Simulation summary

| formula | space group | system | experiment | functional | remark | result |
|---|---|---|---|---|---|---|
| WMoS4 | - | 2D sheet | - | DFT-PBEsol | - | calculated direct band gap 1.806 eV |
| HgZn3S4 | #156 | - | - | DFT-PBEsol | - | a 3.858 Å; lattice parameter c 12.83 Å; ρ 5.272 g/cm3; mean nearest-neighbour (NN) spacing 2.344 Å; minimum first-shell distance around Hg 2.497 Å; distance from mercury to the furthest atom in its first coordination sphere 2.504 Å |
| Ge2As2Te5 | #164 | +4.5% biaxial strain in (0001), no Poisson relaxation | - | rev-vdW-DF2 | - | calculated bandgap 0.21 eV |
| Sc4Al3N7 | Immm | - | - | DFT-PBE | doubtful | electron effective mass m* 0.40 m_e |
| Tl9Sb2AsS9 | #156 | (11-20) in-plane biaxial strain of +1% | - | DFT-PBE | - | electron effective mass m* 0.59 m_e |
| HgZnSe2 | #160 | - | - | B3LYP | - | calculated bandgap 1.14 eV |
| SnGeSe2 | #31 | lattice fixed to that of SnGeS2 | - | hybrid DFT (HSE06) | - | calculated bandgap 0.50 eV |
| MgZnO2 | #123 | (100) in-plane biaxial strain of -1.5% | Mg0.5Zn0.5O (alloy): band gap 4.5 eV (film) | HSE06@PBE | - | calculated bandgap 3.33 eV |
| Sr2BiTaO6 | #25 | P = 4 GPa | - | vdW-DF2 | - | atomic volume 17.1 Å3/atom |
| Nb2CN | P4/mmm | +1.5% uniaxial strain along [100] | - | DFT (r2SCAN) | - | lattice parameter c 4.439 Å; ρ 7.953 g/cm3; mean nearest-neighbour (NN) spacing 2.219 Å; minimum first-shell distance around N 2.219 Å; distance from nitrogen to the furthest atom in its first coordination sphere 2.232 Å; mean transverse strain ε_trans -0.394 % |
| CoNiAl2 | #4 | -3% uniaxial deformation along [100], cell otherwise fixed | - | DFT (r2SCAN) | - | N(E) within ~0.2 eV of E_F 0.703 states/eV per atom; strain-induced change in total energy 10.66 meV per atom; uniaxial stress σ (positive in tension) -9.992 GPa |
| KNaH2S2 | #6 | -1.5% biaxial strain in (001), no Poisson relaxation | - | GW (G₀W₀@LDA) | - | calculated bandgap 4.96 eV |
| Hf3ZrO8 | #1 | +4.5% [010]/[001] shear strain | - | DFT-PBEsol | doubtful | hole effective mass (harmonic mean over directions) 2.742 m_e |
| LaCd3 | #225 | P = 3 GPa | - | DFT (r2SCAN) | - | atomic volume 23.9 Å3/atom |
| Mg2PBr | #160 | (11-20) in-plane biaxial strain of -3% | - | DFT-PBE | - | atomic volume 27.3 Å3/atom |
| LiYNCl | R3m | - | - | PET-OMat-S+D3(BJ) (machine-learned potential) | - | atomic volume 15.8 Å3/atom |
| Ru2NiCu | #166 | - | - | DFT-PBEsol | - | atomic volume 12.3 Å3/atom |
| ScInN2 | C2/m | +1% biaxial strain in the (001) plane | - | DFT-PBEsol | - | electron effective mass m* 0.45 m_e |
| PbGeBiAs | R3m | - | - | DFT (LDA) | - | N(E) within ~0.2 eV of E_F 0.322 states/eV per atom; average Fermi velocity 10.60 10⁵ m/s |
| Co2RhNiP2 | #189 | - | - | CHGNet 0.3.0 (machine-learned potential) | - | atomic volume 11.7 Å3/atom |
| Ru2AsSi | #225 | - | - | DFT-PBE | - | atomic volume 13.7 Å3/atom |
| Ta2VC2Si | #107 | - | - | DFT-PBE | - | N(E) within ~0.2 eV of E_F 0.390 states/eV per atom |
| Fe4Co | Fmmm | +2% biaxial strain in the (001) plane, other dimensions held | - | EAM (force field) | - | strain-induced change in total energy 11.43 meV per atom; average of the two in-plane principal stresses (tension taken as positive) 7.509 GPa |
| HfB2 | #191 | lattice fixed to that of AlB2 | HfB2 (P6/mmm): bulk modulus 282 GPa (powder, radial X-ray diffraction under pressure) | DFT-PBEsol | - | bulk modulus B_0 444 GPa |